Simulation summary

Formula, Space group, System, Method, Remark, Calculated band gap Eg [eV], measured
Zr2Pt2GaBi, I-42d, "(110) biaxial strain, ε = +2%", DD-r2SCANH+SOC, -, 1.02, -
CaMgSn2O6, Pmn21, on the lattice of CaMgTi2O6, PBEsol, -, 3.23, -
CoRh3As4P4, P1, -, AM05, -, 0.37, -
Zr3NbMn4, Pmmm, -, PBEsol, -, 0.00, -
Ge2S3H2, R-3, "(0001) biaxial strain, ε = -1.5%", HSE06+D3, -, 3.65, -
Cs2Sb2TeSe3, P1, -, PBEsol, -, 1.30, -
PdHg6, R-3m, -, MS-PBEl, -, 0.00, -
Sc2PtCu2, I4/mmm, -2.4% [110] uniaxial strain, HSE06, -, 0.00, -
Ta2RuSi2, P4/mbm, -, HSE06, -, 0.00, -
TaVS2Se2, R3m, in the TaMoS2Se2 lattice, optB88-vdW, -, 0.00, -
Cu2CrGaO4, P-3m1, spins up-up-down, LDA, -, 0.65, "CuGa0.5Cr0.5O2 (alloy, rhombohedral delafossite, R-3m): optical gap = 3.2 eV (film, 10 K, UV-Vis transmittance)"
Al2BN2As, P3m1, -, HSE06, -, 0.00, -
rutile WO2, P42/mnm, -, N12-SX, -, 0.00, -
NiAuPd3Al, P-6m2, in the NiAuPd3In lattice, PBEsol+DMFT, -, 0.00, -
V5Se2, I4/mmm, -, HSE12, -, 0.00, -
RbAmO2F2, R-3m, "(11-20) plane strained biaxially by +2.25%, remaining dimensions unchanged", HSE06, doubtful, 2.74, -
InAl5SbAs5, P3m1, P = 2 GPa, PBE0, -, 1.95, -
cubic potassium cadmium trifluoride, Pm-3m, in the RbCdF3 lattice, GW (G0W0 from r2SCAN), -, 6.41, -
FePtGa2, P4/mmm, -, LDA, -, 0.00, -
cubic perovskite BaNbO3, Pm-3m, -, SCAN, -, 0.00, -
Na2In2S3Te, C2, -, M06, -, 3.32, -
Mg2Hg2Se3Te, R3m, -, HSE06, -, 0.39, -
Mn2CoPt2Ni, P4mm, -, PBEsol+DMFT, not the ground state, 0.00, -
ZrTi3Co2Ge2, Pm, -, MS-B86bl, -, 0.00, -
Al2GaP2As, I4mm, -, WC, -, 0.00, -
InGa3Al4Se8, P3m1, -, HSE06+D3, -, 1.60, -
ceria (ceric oxide), -, -, HSE06, -, 3.60, band gap = 3.19 eV
Cs2TiCl2Br4, I4/mmm, -, HSE06, -, 2.68, -
germanium disulphide, P41212, -, evGW@r2SCAN, -, 3.75, GeS2 (phase not stated): band gap = 3.4 eV
MgCdZn4S6, P3m1, -, HLE17, -, 2.81, -
ZrVN2, P3m1, -, rSCAN, -, 0.00, -
LaY3Hf4O14, R-3m, -0.5% biaxial strain in the (0001) plane, PBEsol, -, 3.42, -